First-principles data

1. titanium diselenide (P-3m1), treated as non-magnetic: PBE volume 24.4 Å³ per atom [lab value: TiSe2 (P-3m1): volume 21.60 Å³/atom (diffraction)]
2. KSrTiRuO6 (F-43m): r2SCAN volume 11.9 Å³ per atom
3. Cd₂MgTeO₆ (R3): r2SCANh volume 12.2 Å³ per atom
4. Mo₂SrKO₆ (I-4m2): r2SCAN+U volume 12.6 Å³ per atom
5. ScCaCsTe₃ (Cmcm): PBE volume 42.1 Å³ per atom
6. MnCoS₂ (Pna2₁): r2SCAN+rVV10 volume 19.3 Å³ per atom
7. NbBe₂N₃ (Pbcn): r2SCAN volume 9.6 Å³ per atom
8. Ba₃Ni₂O₁₂P₂ (P-3m1): r2SCAN+U volume 13.6 Å³ per atom